- HfSb (P2_13, no. 198): BEEF-vdW DOS near EF (about ±0.4 eV) 0.420 states/eV per atom
- (10-11)-oriented Co5Ge3 surface (P6_3/mcm, no. 193), 9.3 Å film: PBEsol E_vac − EF 4.66 eV
- In4Ga3AlSe8 (P-42m), neutral Se vacancy (next to 2 Ga), 32-atom cell: r²SCAN DOS near EF (about ±0.4 eV) 0.135 states/eV per atom
- BaIn6AlGa (P4mm): MS-B86bl heat of formation -0.15 eV/atom
- Sn2CdPb3S6 (P-1, no. 2), Sn(Pb)[0] (site 1 of 2), 36-atom cell, from the pure elements: r²SCAN (remark: doubtful: it includes the strain energy of another functional's geometry) E_form 0.54 eV
- ordered Cd0.25Hg0.75Se0.75Te0.25 (R3m, no. 160), Te(Cd)[0], 32-atom cell: r²SCAN (remark: doubtful) net spin magnetization integrated over the cell 0.250 μB, highest spin magnetic moment among all atomic sites 0.075 μB
- CoFe2Mn2 (Cm, no. 8): HISS calculated electronic band gap 0.00 eV
- ordered Hf0.5Zr0.5Au (P4mm, no. 99), Au(Hf)[0], 32-atom cell, from the pure elements: vdW-DF3-opt2 (remark: doubtful: it includes the strain energy of another functional's geometry) E_form 1.35 eV
- B2NAs (C2, no. 5), two-dimensional crystal, 1 layer: rev-vdW-DF2 cleaving energy 0.09 J m⁻²
- ordered Ga0.8Al0.2As (Cm, no. 8), As(Ga)[0] (site 4 of 4), 30-atom cell, from the pure elements: r²SCAN E_form 2.43 eV
- Sn3La5Br (P6_3/mcm, no. 193), V(Sn)[0], 36-atom cell: r²SCAN average outward displacement of the defect's nearest neighbors 0.033 Å, largest displacement magnitude among host-lattice atoms 0.160 Å
- (110)-oriented TaYN2O surface (Pmc2_1, no. 26), 9.0 Å film: PBEsol calculated electronic band gap 1.70 eV; vs experiment: bulk TaYN2O (alloy, Pnma): band gap = 2.1 eV (diffuse reflectance)
- (010)-oriented Cd2PbSeTe2 surface (Cm, no. 8), 4.5 Å film: PBEsol electron affinity χ 3.45 eV
- LaRu2NiGa4 (R-3m), (10-10) surface, 3.6 Å film: HSE06 calculated electronic band gap 0.00 eV
- HfTa4Si3 (I4/mcm), (100) surface, 10.0 Å film: WC DOS near EF (about ±0.2 eV) 0.730 states/eV per atom
- ordered Hg0.25Zn0.75Se0.625S0.125Te0.25 (P1, no. 1), far pair: Stillinger-Weber (force field) defect–defect interaction energy (negative if attractive) -0.096 eV
- FeWNb14 (P4/mmm, no. 123), Fe(Nb)[0] (site 2 of 5), 32-atom cell, from the pure elements: HSE06 (remark: doubtful: it includes the strain energy of another functional's geometry) E_form 1.02 eV
- Mo5W2C7 (P-6m2, no. 187), Ta(Mo) (site 1 of 3), 20% Ta: HSE06 DOS near EF (about ±0.4 eV) 0.203 states/eV per atom
- (010)-oriented BeCsBr3 surface (Cmc2_1, no. 36), 7.1 Å film: r²SCAN electron affinity χ 1.12 eV
- ordered RbI1.75Cl0.25 (Amm2, no. 38): PBEsol effective mass of electrons 0.65 m₀
- InAu (P6_3/mmc, no. 194), Pb(In), 1 in 16: r²SCAN DOS near EF (about ±0.4 eV) 0.367 states/eV per atom
- AlLa3O (Pm-3m, no. 221), V(Al)[0], 40-atom cell, from the pure elements: MACE-MPA-0 (machine-learned potential) E_form 2.24 eV
- (010)-oriented barium azide surface (P2_1/m, no. 11), 6.5 Å film: PBEsol ionisation energy 5.20 eV
- (010)-oriented NiTi2As surface (P2_1/m, no. 11), 5.4 Å film: HSE06 (remark: doubtful: it includes the strain energy of another functional's geometry) surface energy 2.06 J m⁻²